First-principles data

Q: What does GGA-PBEsol give for CaBiI (Fmmm, #69) (at a pressure of 2 GPa)?
A: The computed Eg is 0.00 eV.

Q: What does HSEsol give for Pb2HfTiO6 (P4/mmm, #123)?
A: The computed Eg is 2.75 eV.

Q: What does GGA-PBE give for TiSi2O6 (C222, #21) (+1% (001) biaxial strain)?
A: The computed Eg is 4.10 eV.

In experiments on Si0.5Ge0.5 (alloy, amorphous), the optical gap is 1.45 eV (film, hydrogenated a-Si,Ge:H, about 50 at.% Ge, glow discharge, Tauc plot).
Task: estimate the GGA-PBE result for zinc blende SiGe (F-43m, #216) (+1.5% (001) biaxial strain).
Answer: computed Eg 0.31 eV

In experiments on GaAl3O6 (alloy, R-3c), the band gap is 7.88 eV (film, XPS energy-loss onset).
Task: estimate the r2SCAN meta-GGA result for GaAl3O6 (R3).
Answer: computed Eg 5.64 eV

Task: estimate the AM05 result for Sn2HfZrO6 (R3m).
Answer: computed Eg 2.74 eV

Q: What does HSE06@PBE give for BiSbSe2I2 (Pmn2_1, #31) (-2.25% (010) biaxial strain)?
A: The computed Eg is 1.96 eV.

Q: What does GGA-PBEsol give for Ga3Al2InN3P3 (P31m, #157) (+1.5% (11-20) biaxial strain)?
A: The computed Eg is 0.00 eV.

Task: estimate the r2SCAN meta-GGA result for Sr2HfZrO6 (Amm2, #38).
Answer: computed Eg 4.09 eV

Task: estimate the GGA-PBEsol result for Sn4Ge2Se3Te3 (P3m1, #156) (+4.5% [0001]/[11-20] shear strain) (remark: doubtful: the gap is so narrow that the bands may be crossed or inverted).
Answer: computed Eg 0.05 eV

Task: estimate the GGA-PBEsol result for MgTlH3 (Pm-3m, #221) (+3% (110) biaxial strain).
Answer: computed Eg 0.68 eV

Q: What does GGA-PBE give for Co3NiSi4 (R3, #146) ([1-100] axis strained by +3%, remaining dimensions unchanged)?
A: The computed Eg is 0.00 eV.

Q: What does HSE06@PBE give for WMoO6 (Cmm2, #35) (at a pressure of 9 GPa)?
A: The computed Eg is 2.60 eV.

Task: estimate the GGA-PBE result for LuCoMnO4 (R3m, #160) ((0001) plane strained biaxially by -4.5%, remaining dimensions unchanged).
Answer: computed Eg 0.00 eV

Q: What does PBE+D3(BJ) give for SrMg2P2 (P-3m1) (on the lattice of SrMg2As2)?
A: The computed Eg is 1.50 eV.

Measurements on MoSSe (P3m1) find an optical gap of 1.78 eV (film, 1 layer, 0 K, photoluminescence of the neutral exciton).
Task: estimate the GW (G₀W₀@PBE) result for MoSSe (P-6m2, #187) (-1% (0001) biaxial strain).
Answer: computed Eg 1.18 eV